DFT results

PET-OMat-S (machine-learned potential) run on Hg2Zn2S3Se in P3m1, -1.2% biaxial strain in the (11-20) plane finished: E_strained − E_unstrained = 1.945 meV atom⁻¹, average in-plane normal stress (+ tensile, − compressive) = -1.074 GPa
B3LYP run on GaAl3P3As in R3m, +2.4% uniaxial strain along [0001] finished: calculated band gap Eg = 2.55 eV
DFT-PBEsol run on K4ZnP2 in R-3m, (0001) biaxial strain, ε = +4.5% finished: E_strained − E_unstrained = 15.52 meV atom⁻¹, average in-plane normal stress (+ tensile, − compressive) = 1.523 GPa
DFT-PBEsol run on B2 W0.5Mo0.5, [111] axis strained uniaxially by -3% finished: D(E) averaged from about 0.2 eV below to about 0.2 eV above EF = 0.530 states/eV per atom, E_strained − E_unstrained = 16.69 meV atom⁻¹, uniaxial stress (tension positive) = -11.90 GPa
DFT-r2SCAN run on TaVWN3 in Amm2, -1.2% uniaxial strain along [001] finished: lattice constant a = 2.813 Å, b-axis length = 2.872 Å, cell length c = 14.62 Å, crystallographic density Dx = 12.87 g/cc, average nearest-neighbor distance = 2.142 Å, distance from tantalum to the closest atom in its first coordination shell = 2.147 Å
rSCAN run on LiLaAg2 in P4/mmm, [110] axis strained uniaxially by -1.6% finished: D(E) averaged from about 0.2 eV below to about 0.2 eV above EF = 0.647 states/eV per atom, ⟨vF⟩ = 5.309 10⁵ m/s, E_strained − E_unstrained = 0.466 meV atom⁻¹, uniaxial stress (tension positive) = -0.384 GPa
DFT-PBE run on hcp Co in P6_3/mmc, [0001] axis strained uniaxially by +2% finished: magnetic moment per atom = 1.61 μB/atom [experiment: unstrained Co (P63/mmc): saturation moment per atom 1.7 μB (0 K)]
DFT-PBE run on ordered In0.5Al1.5O3 in R3 finished: crystallographic density Dx = 4.976 g/cc, average nearest-neighbor distance = 1.912 Å, lattice constant a = 5.005 Å, cell length c = 13.46 Å, average In-site bond length (6 nearest neighbors) = 2.194 Å
LAK run on Ba3ZrTi2O9 in P4mm (remark: doubtful: it includes the strain energy of another functional's geometry) finished: formation energy from the elements = -3.50 eV/atom
CHGNet 0.3.0 (machine-learned potential) run on ordered Cd2P3I0.5Cl0.5 in C2, (010) biaxial strain, ε = -1.6% finished: volume per atom = 24.0 Å³/atom
PET-OMat-S (machine-learned potential) run on LaYAl2O6 in I-42m, -2% biaxial strain in the (001) plane finished: volume per atom = 10.5 Å³/atom
DFT (LDA) run on Y3AlN4 in R-3m finished: crystallographic density Dx = 5.787 g/cc, average nearest-neighbor distance = 2.304 Å, lattice constant a = 3.302 Å, cell length c = 31.89 Å, average Al-site bond length (6 nearest neighbors) = 2.198 Å
PBE0@PBE run on MoSe2, 2D form finished: ionisation energy = 5.83 eV
r²SCAN+D3(BJ) run on AgCuCl2 in P-4m2 finished: directionally averaged hole effective mass (harmonic mean) = 2.777 m_e
DFT-PBEsol run on HfCo6Ge6 in P6/mmm finished: lattice constant a = 4.979 Å, cell length c = 7.685 Å, crystallographic density Dx = 9.740 g/cc, average nearest-neighbor distance = 2.424 Å
DFT-PBE run on RbYS2 in R-3m finished: volume per atom = 27.7 Å³/atom [experiment: volume 26.95 Å³/atom (302 K, diffraction)]
DFT (LDA) run on NaBiS2 in R-3m finished: volume per atom = 23.0 Å³/atom
DFT-PBEsol run on Ta4CN in P-3 finished: crystallographic density Dx = 15.59 g/cc, average nearest-neighbor distance = 2.153 Å, lattice constant a = 5.311 Å, cell length c = 9.805 Å
PET-OMAD-S+D3(BJ) (machine-learned potential) run on In2GaAsSb2 in Imm2 finished: volume per atom = 29.2 Å³/atom
DFT-PBEsol run on SbGaAs2 in Cm finished: crystallographic density Dx = 5.618 g/cc, average nearest-neighbor distance = 2.509 Å, lattice constant a = 16.58 Å, b-axis length = 3.999 Å, cell length c = 9.994 Å, interaxial angle β in the conventional cell = 114.0 °
DFT-PBEsol run on ordered Mg0.5Cd0.5Cl2, 2D form finished: average nearest-neighbor distance = 2.536 Å, out-of-plane distance between the outermost atoms = 2.930 Å, lattice constant a = 3.709 Å, b-axis length = 12.91 Å, average Cd-site bond length (6 nearest neighbors) = 2.623 Å
GFN1-xTB (tight binding) run on ordered Ga0.5Al0.5P in P-4m2, (001) biaxial strain, ε = +1% finished: wavenumber of the lowest-lying optical phonon at the Brillouin zone centre (negative if imaginary) = 83.82 cm^-1
DFT-PBEsol run on ordered In0.5Al0.5Sb0.5As1.5 in Imm2 finished: D(E) averaged from about 0.2 eV below to about 0.2 eV above EF = 0.310 states/eV per atom
DFT-PBE run on PbSnS3 in Pnma finished: formation energy from the elements = -0.44 eV/atom